Formula  Space group  System  experimental value  Functional  Remark  Result
La$_2$Pd$_3$IrPb$_4$  No. 99  -  -  PET-MAD-S 1.6 (machine-learned potential)  -  average volume per atom 24 Å³ per atom
InGaAs2  P3m1  -  Ga0.5In0.5As (alloy, F-43m): band gap 0.72 eV (polycrystal, 300 K, direct, n = 5e16 to 2.5e18 cm-3, photoconductivity)  r2SCAN meta-GGA  -  theoretical band-gap energy 0.0 eV
InN  -  -  InN (F-43m): highest zone-centre phonon 457 cm⁻¹ (film, Raman scattering)  SevenNet-l3i5 (machine-learned potential)  without LO-TO splitting  highest optical phonon frequency at Γ 554 cm-1
Ti$_2$NbVN$_4$  No. 160  -  -  MACE-MPA-0 (machine-learned potential)  -  incompressibility 254 GPa
Na2CuCl3  P-3m1  at 6 GPa  -  LAK  -  theoretical band-gap energy 3.1 eV
KTaO$_3$  No. 221  under biaxial strain of -1.2% in the (001) plane  unstrained KTaO3 (perovskite, Pm-3m): electron mass 0.69 m_e  DFT (PBEsol)  -  average electron effective mass 0.38 m0
Cu$_2$Al$_2$Se$_3$Te  No. 5  -  -  HSE06 hybrid DFT  -  theoretical lowest direct band-gap energy E$_{dir}$ 1.959 eV
HfSi$_2$O$_6$  No. 21  -  -  DFT-LDA  -  D$_{calc}$ 3.639 g/cc; average distance from each atom to its closest neighbor 1.653 Å; lattice parameter along the a axis 5.171 Å; unit-cell edge length b 9.783 Å; lattice constant c 5.966 Å; Hf-site bond length averaged over the 4 nearest neighbours 1.920 Å